Within PW91, PdAgSn2 in P-3m1 (on the lattice of PdNiSn2) is found to have a density of states N(E) averaged over approximately E_F ± 0.2 eV of 0.298 states/eV per atom and a mean magnitude of the group velocity on the Fermi surface of 11.06 10⁵ m/s.

fluorite-type H₂La in Fm3̄m was studied in PBEsol, where its density of states N(E) averaged over approximately E_F ± 0.2 eV equals 0.318 states/eV per atom, its mean magnitude of the group velocity on the Fermi surface equals 5.070 10⁵ m/s, its direction-averaged Drude plasma frequency equals 3.927 eV and its direction-averaged resistivity scaling figure of merit (ρ_0λ) equals 16.88 10⁻¹⁶ Ω m². As measured, H2La (Fm-3m) has a plasma energy of 3.88 eV (film, ellipsometry).

AlBNP in Pmm2 was studied in PBE, where its density of states N(E) averaged over approximately E_F ± 0.2 eV equals 0.171 states/eV per atom and its mean magnitude of the group velocity on the Fermi surface equals 8.331 10⁵ m/s.

Hf2TiN3 in P-3m1 was studied in PBE, where its density of states N(E) averaged over approximately E_F ± 0.2 eV equals 0.334 states/eV per atom.

Within r²SCAN, Al₂IrRh in P4/mmm is found to have a density of states N(E) averaged over approximately E_F ± 0.2 eV of 0.273 states/eV per atom and a mean magnitude of the group velocity on the Fermi surface of 4.717 10⁵ m/s.

CHfW in P3m1 was studied in PBE, where its density of states N(E) averaged over approximately E_F ± 0.2 eV equals 0.329 states/eV per atom and its mean magnitude of the group velocity on the Fermi surface equals 2.206 10⁵ m/s.

Within r²SCAN, Hf₂Pd in I4/mmm ((001) biaxial strain, ε = +1%) is found to have a density of states N(E) averaged over approximately E_F ± 0.2 eV of 0.567 states/eV per atom, a mean magnitude of the group velocity on the Fermi surface of 5.085 10⁵ m/s, a direction-averaged Drude plasma frequency of 4.740 eV, a Drude ħω_p (ab-plane component) of 4.843 eV, an intraband plasma frequency ω_p (E ∥ c) of 4.527 eV and a direction-averaged resistivity scaling figure of merit (ρ_0λ) of 12.33 10⁻¹⁶ Ω m².

hexagonal close-packed Zr was studied in PBE, where its density of states N(E) averaged over approximately E_F ± 0.2 eV equals 1.015 states/eV per atom, its mean magnitude of the group velocity on the Fermi surface equals 2.912 10⁵ m/s, its direction-averaged Drude plasma frequency equals 3.930 eV, its Drude ħω_p (ab-plane component) equals 3.776 eV, its intraband plasma frequency ω_p (E ∥ c) equals 4.222 eV and its direction-averaged resistivity scaling figure of merit (ρ_0λ) equals 13.80 10⁻¹⁶ Ω m².

Within LDA, CaZn₅ in P6/mmm is found to have a density of states N(E) averaged over approximately E_F ± 0.2 eV of 0.332 states/eV per atom.

MoW in P2₁/m was studied in r²SCAN, where its density of states N(E) averaged over approximately E_F ± 0.2 eV equals 0.461 states/eV per atom, its mean magnitude of the group velocity on the Fermi surface equals 7.865 10⁵ m/s and its direction-averaged Drude plasma frequency equals 7.896 eV.

Within LDA, Heusler Cu₂InY is found to have a density of states N(E) averaged over approximately E_F ± 0.2 eV of 0.328 states/eV per atom and a mean magnitude of the group velocity on the Fermi surface of 6.888 10⁵ m/s.

Within PW91, In in I4/mmm (shear strain of +3% between the [001] and [100] directions) is found to have a density of states N(E) averaged over approximately E_F ± 0.2 eV of 0.462 states/eV per atom, a mean magnitude of the group velocity on the Fermi surface of 14.22 10⁵ m/s, a strain energy of 0.429 meV per atom and a shear stress τ of 0.195 GPa.

C₄NbTaTi₂ in P4/mmm (constrained to the Hf₂TaNbC₄ lattice) was studied in PBE, where its density of states N(E) averaged over approximately E_F ± 0.2 eV equals 0.344 states/eV per atom.

Within LDA, Au₂Lu in I4/mmm is found to have a density of states N(E) averaged over approximately E_F ± 0.2 eV of 0.310 states/eV per atom and a mean magnitude of the group velocity on the Fermi surface of 7.192 10⁵ m/s.

N₄NbZr₃ in Pm3̄m (constrained to the Ti₃NbN₄ lattice) was studied in LDA, where its density of states N(E) averaged over approximately E_F ± 0.2 eV equals 0.320 states/eV per atom.

Within PBE, H₂Lu in Fm3̄m (constrained to the ScH₂ lattice) is found to have a density of states N(E) averaged over approximately E_F ± 0.2 eV of 0.175 states/eV per atom and a mean magnitude of the group velocity on the Fermi surface of 7.584 10⁵ m/s.